Calculated properties

* EuBeSi [P63/mmc]: r²SCAN+rVV10 maximum magnetic moment on an individual atom 6.72 μB, magnetisation μ0M 1.41 T, abs(P(EF)) 94 %, energy of the lowest non-ferromagnetic order relative to the ferromagnetic state 78.8 meV per magnetic atom
* SrCu3Mn4O12 [Im-3]: DFT-r2SCAN maximum magnetic moment on an individual atom 2.44 μB, magnetisation μ0M 0.56 T, energy of the lowest non-ferromagnetic order relative to the ferromagnetic state 14 meV per magnetic atom
* PrNiTeO6 [#33]: DFT-r2SCAN (remark: 4f moments left out; the magnetic order is undecided) maximum magnetic moment on an individual atom 0.93 μB, magnetisation μ0M 0.11 T, energy of the lowest non-ferromagnetic order relative to the ferromagnetic state 0.0 meV per magnetic atom
* Ba2TiVO6 [Fm-3m]: DFT-r2SCAN maximum magnetic moment on an individual atom 0.77 μB, magnetisation μ0M 0.09 T, abs(P(EF)) 100 %, energy of the lowest non-ferromagnetic order relative to the ferromagnetic state 42 meV per magnetic atom
* Mn4NBr5 [#88]: r²SCAN+U+rVV10 maximum magnetic moment on an individual atom 3.89 μB, magnetisation μ0M 0.00 T, energy of the lowest non-ferromagnetic order relative to the ferromagnetic state -122 meV per magnetic atom
* BiFeO3 [Pcca]: r²SCAN+rVV10 maximum magnetic moment on an individual atom 3.49 μB, magnetisation μ0M 0.00 T, energy of the lowest non-ferromagnetic order relative to the ferromagnetic state -238 meV per magnetic atom [measured: BiFeO3 (R3c): saturation magnetisation 0.01488 T (film, 298 K, weak ferromagnetism, maximum field 2387 kA/m); BiFeO3 (R3c): ordered moment 3.9 μB (for Fe, give or take 0.2, including the spin that spreads onto neighbouring oxygen, at 5 K, by inelastic neutron scattering, on a single crystal)]
* Heusler Co2ZrSn: DFT-r2SCAN maximum magnetic moment on an individual atom 1.25 μB, magnetisation μ0M 0.38 T, abs(P(EF)) 100 %, energy of the lowest non-ferromagnetic order relative to the ferromagnetic state 119 meV per magnetic atom [measured: saturation moment per atom 0.45 μB (polycrystal, SQUID magnetometry)]
* Co2RuPd2 [#139]: DFT-r2SCAN maximum magnetic moment on an individual atom 2.12 μB, magnetisation μ0M 0.00 T, abs(P(EF)) 0.0 %, energy of the lowest non-ferromagnetic order relative to the ferromagnetic state -20.7 meV per magnetic atom
* cubic CoZrF6: DFT-r2SCAN maximum magnetic moment on an individual atom 2.63 μB, magnetisation μ0M 0.00 T, energy of the lowest non-ferromagnetic order relative to the ferromagnetic state -2 meV per magnetic atom
* Li2MnF5 [#15]: DFT-PBE maximum magnetic moment on an individual atom 3.15 μB, magnetisation μ0M 0.00 T, energy of the lowest non-ferromagnetic order relative to the ferromagnetic state -17 meV per magnetic atom
* GdRhBiH2 [P63/mmc]: DFT-r2SCAN maximum magnetic moment on an individual atom 6.99 μB, magnetisation μ0M 0.00 T, abs(P(EF)) 0.0 %, energy of the lowest non-ferromagnetic order relative to the ferromagnetic state -6 meV per magnetic atom
* NaFe2O3 [P-3m1]: r²SCAN+rVV10 maximum magnetic moment on an individual atom 3.58 μB, magnetisation μ0M 0.00 T, abs(P(EF)) 0.0 %, energy of the lowest non-ferromagnetic order relative to the ferromagnetic state -11 meV per magnetic atom
* W2Co2NiSi [#63]: DFT-r2SCAN maximum magnetic moment on an individual atom 1.36 μB, magnetisation μ0M 0.48 T, abs(P(EF)) 4 %, energy of the lowest non-ferromagnetic order relative to the ferromagnetic state 12.4 meV per magnetic atom
* aragonite-type EuBO3: DFT-r2SCAN maximum magnetic moment on an individual atom 6.01 μB, magnetisation μ0M 1.24 T, energy of the lowest non-ferromagnetic order relative to the ferromagnetic state 3 meV per magnetic atom
* LiFeF4 [#8]: r²SCAN+U maximum magnetic moment on an individual atom 3.92 μB, magnetisation μ0M 0.00 T, energy of the lowest non-ferromagnetic order relative to the ferromagnetic state -50 meV per magnetic atom
* Li2Fe2(PO4)(P2O7) [#8]: r²SCAN+U maximum magnetic moment on an individual atom 3.98 μB, magnetisation μ0M 0.00 T, energy of the lowest non-ferromagnetic order relative to the ferromagnetic state -7 meV per magnetic atom